First-principles data

AlB₃N₄ in Imm2, orthorhombic
functional: DFT (LDA)
computed band gap E_g: 2.3 eV

Se in P3₁21, trigonal
functional: r2SCAN+rVV10
remark: doubtful: it relaxed to a cell whose proportions differ from the given one's by over 8%
computed band gap E_g: 1.0 eV
observed: band gap = 1.8 eV (298 K)

In₂PdLi in Fm-3m, cubic
functional: MS2
computed band gap E_g: 0.0 eV

ZnGeO₃ ilmenite, at 4.5 gigapascals
functional: DFT-HSE06
computed band gap E_g: 4.5 eV

ScNbP2Br2 in Pm
functional: GW (G₀W₀@PBE)
computed band gap E_g: 1.3 eV

AuRbSe in Cmcm, orthorhombic
functional: DFT-PBEsol
computed band gap E_g: 1.7 eV

ZnHgSSe in R3m, rhombohedral, uniaxially strained by -3.6% along [0001], zero transverse strain
functional: DFT (LDA)
remark: doubtful: so small a gap may close between the k-points
computed band gap E_g: 0.0 eV

AlGa₂In₃AsN₅ in P3m1, trigonal, at 8 gigapascals
functional: PBEsol0
computed band gap E_g: 0.0 eV

ZnSiO₃ in Ibam, orthorhombic, (001)-plane biaxial strain: +3%
functional: HSE06@PBE
computed band gap E_g: 5.3 eV

Ga2AlPAs2 in P3m1
functional: GW (G₀W₀@PBE)
computed band gap E_g: 1.5 eV

moganite (SiO₂)
functional: PBE0@PBE
computed band gap E_g: 8.4 eV
observed: SiO2 (quartz, P3121): band gap = 9.0 eV (approximate)

K₂Te in Fm-3m, cubic
functional: GW (G₀W₀@PBE)
computed band gap E_g: 3.7 eV

Ga₂InP₃ in Imm2, orthorhombic, (001)-plane biaxial strain: -1%
functional: HSE06@PBE
computed band gap E_g: 2.1 eV

SnGeSSe3 in P3m1
functional: DFT-HSE06
computed band gap E_g: 0.7 eV

AlN, (0001)-plane biaxial strain: +1.2%
functional: GW (G₀W₀@PBE)
computed band gap E_g: 5.7 eV
observed: unstrained AlN (P63mc): band gap = 5.9 eV

ZrHfGe₂O₈ in I-4, tetragonal, (001)-plane biaxial strain: +1.5%
functional: DFT-PBE
computed band gap E_g: 3.9 eV

GaSe, nanosheet
functional: HSE06@PBE
computed band gap E_g: 3.0 eV

ReAgS₄ in I4₁/amd, tetragonal
functional: PW91
computed band gap E_g: 1.3 eV

ordered Hf₀.₈Zr₀.₂Se₂ in P-3m1, trigonal
functional: DFT (LDA)
remark: doubtful: the gap is so narrow that the bands may be crossed or inverted
computed band gap E_g: 0.1 eV

2H-InCuO₂, (0001)-plane biaxial strain: -1%
functional: HSEsol
computed band gap E_g: 1.7 eV

In₂PBr in P-6m2, hexagonal, at 1 gigapascals
functional: rev-vdW-DF2
computed band gap E_g: 0.3 eV

BaSrHfSnO6 in P4/nmm
functional: r2SCAN0
computed band gap E_g: 5.5 eV

cubic Li3Bi in Fm-3m
functional: PBEsol0
computed band gap E_g: 1.4 eV
observed: band gap = 0.7 eV (thermal gap)

Sn3Ge5 in Pm, +1.5% shear strain between [100] and [010]
functional: DFT-PBE
computed band gap E_g: 0.0 eV

LiZnGa2 in P2/m
functional: SCAN
computed band gap E_g: 0.0 eV

Hf₂Au₂Rb₂PN₃ in Fmm2, orthorhombic
functional: DFT-PBEsol
computed band gap E_g: 0.7 eV

ZnPt₃O₆ in Cmmm, orthorhombic, +1% axial strain in the [100] direction
functional: HSE06@PBE
computed band gap E_g: 1.2 eV

Lu₂Si₂O₇ in C2/m, monoclinic
functional: PBE0@PBE
computed band gap E_g: 7.4 eV
observed: optical gap = 7.15 eV (10 K, exciton peak in synchrotron VUV luminescence excitation)

FeIrLi₂O₄ in R-3m, rhombohedral, at 1.5 gigapascals
functional: DFT-PBEsol
computed band gap E_g: 0.0 eV

Nb₂Ta₂TiN₅ in R3m, rhombohedral
functional: DFT-r2SCAN
computed band gap E_g: 0.0 eV

cubic BaSnO3 in Pm-3m
functional: r2SCAN+rVV10
computed band gap E_g: 1.5 eV
observed: band gap = 2.95 eV (cubic perovskite, single crystal, optical transmission)

Bi₃SbTe₆, nanosheet, in-plane ε_xx = ε_yy = -1.5%
functional: DFT-HSE06
computed band gap E_g: 1.4 eV